Simulation summary

rock-salt AsY, -2.25% uniaxial strain along [001]
functional: PBEsol
computed band gap: 0.00 eV

ordered In0.25Ga0.25Al0.5N [P-42m], +2% uniaxial strain along [100], other dimensions held
functional: HSE06@PBE
computed band gap: 2.76 eV

Nb7Co6 [R-3m], +0.75% biaxial strain in the (0001) plane
functional: r2SCAN
computed band gap: 0.00 eV

cubic BaO3Zr [Pm-3m], at 6 GPa
functional: HSE06
computed band gap: 4.71 eV
measured: BaO3Zr (Pm-3m) at ambient pressure: band gap = 4.93 eV (powder, diffuse reflectance)

CHf2N2Ti [I4mm]
functional: PW91
computed band gap: 0.00 eV

AlGaO3 [R-3]
functional: PBE
computed band gap: 3.74 eV
measured: AlGaO3 (alloy, R-3c): band gap = 6.45 eV (film, XPS energy-loss onset)

AlGa2Sb3 [I-4m2]
functional: GW (G0W0 from PBE)
computed band gap: 0.76 eV

w-BN [P63mc], -1% biaxial strain in the (10-10) plane
functional: GW (G0W0 from PBE)
computed band gap: 6.81 eV
measured: unstrained BN (phase not stated): band gap = 6.4 eV (300 K, indirect)